wurtzite LiCl, (10-10) face, 13.6 Å film | HSE06@PBE | calculated band gap E_g 7.01 eV; vs observed: bulk LiCl (rock salt, Fm-3m): band gap = 9.4 eV (mostly low-temperature values)
Al2In2N3P (space group No. 8), (010) face, 3.5 Å film | hybrid DFT (HSE06) | calculated band gap E_g 3.02 eV
Cu2CdTiS4 (space group I-42m), (100) surface, 8.2 Å film | DFT-PBE | calculated band gap E_g 0.56 eV
barium aluminum tantalum oxide (Ba2AlTaO6) (space group No. 225) | GW (G0W0 from PBE) | calculated band gap E_g 5.23 eV
orthorhombic MgSiN2, (010) face, 16.2 Å film | HSE06@PBE | calculated band gap E_g 4.27 eV; vs observed: bulk MgSiN2 (wurtzite-type superstructure, orthorhombic, Pna21): band gap = 5.6 eV (powder, X-ray absorption and emission spectroscopy)
Cs2RbI3 (space group I4/mmm) | DFT-PBEsol | calculated band gap E_g 3.84 eV
CaSbAsO6 (space group P312) | PBE+D3 | calculated band gap E_g 2.49 eV
Ni-Sn compound Ni3Sn4 (space group No. 12), (110) face, 11.4 Å film | DFT (LDA) | calculated band gap E_g 0.00 eV; vs observed: bulk Ni3Sn4 (C2/m): band gap = 0 eV (metallic, no gap)
Mo2Te3S (space group No. 8), atomically thin sheet, 1 layer | r²SCAN+rVV10 | calculated band gap E_g 1.18 eV
Al2S3 (space group R-3c) | HSE06@PBE | calculated band gap E_g 3.39 eV; vs observed: Al2S3 (wurtzite): band gap = 4.1 eV (298 K)
AlIn2PAs2 (space group No. 8), (010) face, 8.4 Å film | HSE06@PBE | calculated band gap E_g 1.87 eV
CdZnSSe (space group R3m), (11-20) surface, 10.0 Å film | DFT-PBE | calculated band gap E_g 1.74 eV; vs observed: Cd0.5Zn0.5S0.5Se0.5 (wurtzite, P63mc): band gap = 2.43 eV (film, 300 K, optical transmission)
NbTaCN (space group No. 8) | DFT (r2SCAN) | calculated band gap E_g 0.00 eV
Bi2S2BrCl (space group No. 31) | DFT (LDA) | calculated band gap E_g 1.68 eV
Zn2SeTe (space group R3m) | DFT-PBE | calculated band gap E_g 0.48 eV; vs observed: ZnSe0.5Te0.5 (alloy, F-43m): band gap = 2.12 eV
high-temperature clinoenstatite (MgSiO3) (space group No. 15), (001) face, 9.9 Å film | DFT-PBE | calculated band gap E_g 2.99 eV; vs observed: bulk MgSiO3 (enstatite, Pbca): band gap = 8.8 eV (300 K, normal-incidence specular reflectance)